DFT results

Task: estimate the r2SCAN+D3(BJ) result for rhombohedral Sb2Se2Te (R-3m, No. 166).
Answer: calculated widest gap near the Fermi level 0.647 eV and calculated gap between filled and empty levels 0.647 eV

Q: What does DSH give for ZrTi3O8 (P-4m2)?
A: The calculated widest gap near the Fermi level is 4.643 eV and the calculated gap between filled and empty levels is 4.643 eV.

Q: What does r2SCAN0 give for Ti_Al in tetragonal cuprous tetrachloroaluminate (I-4, No. 82) (1 out of 5) (remark: doubtful)?
A: The calculated widest gap near the Fermi level is 3.664 eV.
In experiments on undoped CuAlCl4 (P-42c), the optical gap is 4.3 eV (powder, diffuse reflectance edge).

Q: What does HSE06 give for Bi_Si in monoclinic KS4SiY (P2_1, No. 4) (1 out of 4)?
A: The calculated widest gap near the Fermi level is 1.793 eV, the calculated gap between filled and empty levels is 1.082 eV, the net spin moment of the cell is 1 μB and the largest spin moment on one atom is 0.252 μB.

Task: estimate the r2SCAN result for a sheet of AcPtI (actinium platinum iodide).
Answer: calculated widest gap near the Fermi level 1.016 eV and calculated gap between filled and empty levels 1.016 eV

Task: estimate the HSE06 result for neutral Zn_Ca (site 1 of 2) in orthorhombic Ca3ZnO4 (calcium zinc oxide) (Pmn2_1, No. 31) (32-atom supercell).
Answer: calculated widest gap near the Fermi level 3.701 eV and calculated gap between filled and empty levels 3.701 eV

Task: estimate the HSE06 result for triclinic ordered Mg0.5Zn0.5Se (P1, No. 1).
Answer: calculated widest gap near the Fermi level 2.905 eV and calculated gap between filled and empty levels 2.905 eV

Task: estimate the r2SCAN+D3(BJ) result for Zn_Ga (next to 1 In and 3 Se) in trigonal Ga2In4Se5Te (P3m1, No. 156) (1 out of 6).
Answer: calculated widest gap near the Fermi level 0.687 eV and calculated gap between filled and empty levels 0.000 eV

Q: What does r2SCAN+D3(BJ) give for I_S (site 2 of 4) in monoclinic SSeSn (Pm, No. 6) (25% I substitution)?
A: The calculated widest gap near the Fermi level is 0.388 eV and the calculated gap between filled and empty levels is 0.000 eV.
Experiment gives SSeSn (alloy, P-3m1) a band gap of 1.59 eV (nanostructure, diffuse reflectance).

Task: estimate the PBEsol result for a vanadium-on-silicon substitution in 3C-carborundum (12.5% V substitution).
Answer: calculated widest gap near the Fermi level 1.465 eV and calculated gap between filled and empty levels 0.000 eV
Experimentally, undoped SiC (3C, F-43m) has a band gap of 2.2 eV (298 K).

Q: What does HSE03 give for Ge_Bi (site 3 of 3) in monoclinic BiO4Te (C2, No. 5) (1 out of 4) (remark: doubtful)?
A: The calculated widest gap near the Fermi level is 0.985 eV.

Q: What does HSE06 give for V substituting for Ti (site 2 of 2) in HfTi2SiO8 (Cmm2) (1 in 4)?
A: The calculated widest gap near the Fermi level is 2.667 eV, the calculated gap between filled and empty levels is 2.667 eV, the net spin moment of the cell is 1 μB and the largest spin moment on one atom is 0.844 μB.